First-principles data

crystal & space group & case & expt. & theory & remark & result \\
\hline
ordered Na$_{0.5}$Li$_{0.5}$Mn$_{2}$S$_{4}$ & No. 216 & pressurized to 5 GPa & - & DFT-PBEsol & - & volume per atom 16.3 A^3/atom \\
RuCo3Si8 & R-3m & - & - & AM05 & - & electronic density of states near the Fermi level (within about 0.4 eV) 0.363 states/eV per atom \\
Ta$_{2}$CdLi$_{2}$O$_{7}$ & No. 139 & - & - & LAK & doubtful & directionally averaged hole effective mass (harmonic mean) 1.977 m0 \\
Pd$_{4}$PtCo$_{4}$Fe$_{3}$ & No. 25 & - & - & DFT-PBEsol & - & maximum first-shell Pd–neighbour separation r$_{max}$ 2.641 angstrom \\
rutile SnO2 & P42/mnm & - & volume = 11.97 Å³/atom (diffraction) & rigid-ion Morse (force field) & - & volume per atom 12.0 A^3/atom \\
BiSrO$_{2}$I & No. 63 & -1% [100] uniaxial strain & unstrained BiSrO2I (Cmcm): volume = 22.80 Å³/atom (diffraction) & DFT-PBEsol & - & volume per atom 22.4 A^3/atom \\
HgCd$_{5}$S$_{5}$Se & No. 156 & pressurized to 0.5 GPa & - & Stillinger-Weber (force field) & - & volume per atom 25.1 A^3/atom \\
Au$_{5}$Sr & No. 191 & -0.75% [0001] uniaxial strain & - & DFT (LDA) & - & wavenumber of the lowest-lying optical phonon at the Brillouin zone centre (negative if imaginary) 37.04 cm⁻¹ \\
Cu$_{2}$NiCoTi$_{4}$ & No. 99 & +1.2% (110) biaxial strain & - & EAM (force field) & - & strain-induced change in total energy 2.782 meV/atom; average of the two in-plane principal stresses (tension taken as positive) 2.483 GPa \\
DyAgS$_{2}$ & No. 166 & - & - & DFT (LDA) & - & net spin moment 1.25 μB/atom \\
strontium chloride & No. 58 & - & SrCl2 (Fm-3m): band gap = 7.5 eV & WC & - & calculated E$_{g}$ (direct) 5.345 eV \\
high quartz (silicon dioxide) & - & -0.8% (0001) biaxial strain & - & Vashishta (force field) & - & wavenumber of the lowest-lying optical phonon at the Brillouin zone centre (negative if imaginary) -104.6 cm⁻¹ \\
ordered Na$_{0.5}$Li$_{0.5}$AlS$_{2}$ & No. 20 & - & - & DFT-PBEsol & - & density 2.031 g/cc; average nearest-neighbor distance ⟨d$_{NN}$⟩ 2.321 angstrom; cell length a 8.741 angstrom; lattice parameter b 9.207 angstrom; lattice constant c 8.619 angstrom; average distance from the S site to its 2 nearest neighbors 2.257 angstrom \\
V$_{2}$CSi & No. 166 & - & - & DFT-PBEsol & doubtful: the average over energy may be far from the value at the Fermi level itself, and can even change the other way & electronic density of states near the Fermi level (within about 0.2 eV) 0.972 states/eV per atom \\
vacancy-ordered double perovskite potassium hexabromoplatinate & - & - & - & DFT-PBE & doubtful & ε$_{∞}$ (isotropic average) 3.908; polarization-averaged long-wavelength refractive index 1.977 \\
tungsten diselenide & No. 160 & same cell size and shape as WS$_{2}$ & unstrained WSe2 (P63/mmc): highest zone-centre phonon = 310 cm⁻¹ (resonant Raman scattering) & rVV10 & without LO-TO splitting & highest optical phonon frequency at Γ 305 cm⁻¹ \\
α-gallium orthophosphate & - & pressurized to 4 GPa & - & DFT (LDA) & without LO-TO splitting & highest optical phonon frequency at Γ 1171 cm⁻¹ \\
WSnO4 & Pnna & +2% biaxial strain in the (100) plane & unstrained WSnO4 (α, Pnna): band gap = 1.7 eV (approximate) & RPBE & - & calculated electronic band gap 0.98 eV \\
BiSbSe3 & Cm & - & - & PBE+D3(BJ) & - & density 7.045 g/cc; average nearest-neighbor distance ⟨d$_{NN}$⟩ 2.721 angstrom; cell length a 14.61 angstrom; lattice parameter b 4.002 angstrom; lattice constant c 9.174 angstrom; angle between the a and c axes of the conventional cell 93.84 deg \\
ordered Ba$_{0.5}$Ca$_{0.5}$MnO$_{3}$ & No. 123 & - & - & DFT-HSE06 & not the ground state & maximum spin magnetic moment on a single atom 2.614 μB \\
Na$_{2}$GeO$_{2}$ & No. 15 & - & - & DFT-PBE & doubtful & wavenumber of the lowest-lying optical phonon at the Brillouin zone centre (negative if imaginary) -148.8 cm⁻¹ \\
Pd2Ni2GeSi3 & Pm & +1.5% uniaxial strain along [001] & - & MACE-MPA-0 (machine-learned potential) & - & strain-induced change in total energy 1.169 meV/atom; uniaxial stress σ (positive in tension) 1.825 GPa \\
Ni$_{3}$Pd$_{3}$Rb$_{4}$S$_{8}$ & No. 5 & - & - & DFT-r2SCAN & - & cell length a 5.878 angstrom; lattice parameter b 27.28 angstrom; lattice constant c 6.035 angstrom; density 4.250 g/cc; average nearest-neighbor distance ⟨d$_{NN}$⟩ 2.518 angstrom; angle between the a and c axes of the conventional cell 118.0 deg \\
Sn$_{4}$Pb$_{4}$CuAu & No. 5 & +1% (001) biaxial strain & - & PET-OMat-S (machine-learned potential) & - & strain-induced change in total energy 0.992 meV/atom; average of the two in-plane principal stresses (tension taken as positive) 0.568 GPa \\